First-principles data

CaCd3Zn [I4mm] by BEEF-vdW → V/N 25.2 Å^3/atom
ordered InP0.25As0.75 [I-42m] by DFT (r2SCAN) → V/N 27.8 Å^3/atom
Y2AgAu [Fm-3m] by DFT-LDA → V/N 21.8 Å^3/atom
gallium antimonide-I by vdW-DF2 → V/N 33.0 Å^3/atom
Zr3InN [Pm-3m] by MACE-MPA-0 (machine-learned potential) → V/N 18.4 Å^3/atom
ordered Hg0.25Zn0.75S0.25Te0.75 [R3m] by r2SCAN+SOC → V/N 27.8 Å^3/atom
zinc blende beryllium selenide, biaxial ε∥ = +2.4%, (111) plane by SevenNet-l3i5 (machine-learned potential) → V/N 18.0 Å^3/atom
In2NP [P3m1], biaxial ε∥ = -1.5%, (0001) plane by DFT (r2SCAN) → V/N 19.9 Å^3/atom
WRuIr2 [P4/mmm] by vdW-DF-cx → V/N 14.3 Å^3/atom
ordered Cd0.5Hg0.5Te0.5Se0.5 [Cm] by DFT (r2SCAN) → V/N 32.1 Å^3/atom
tetragonal scheelite BiVO4 [I41/a] by AM05+U → V/N 12.7 Å^3/atom; vs lab value: BiVO4 (Pbcn): volume 13.44 Å³/atom (diffraction)
ZrVPb [I4/mmm] by DFT (r2SCAN) → V/N 20.4 Å^3/atom
Pd2Zn3 [P-3m1] by hybrid DFT (HSE06) → V/N 16.3 Å^3/atom
Cd2Sn2As2BiSb [C2], P = 0.5 GPa by DFT-LDA → V/N 30.8 Å^3/atom
LaAg2Al3 [P6/mmm] by rMS-RPBEl → V/N 19.9 Å^3/atom
Ca2MnO2Cl2 [I4/mmm] by r2SCAN+rVV10 → V/N 16.6 Å^3/atom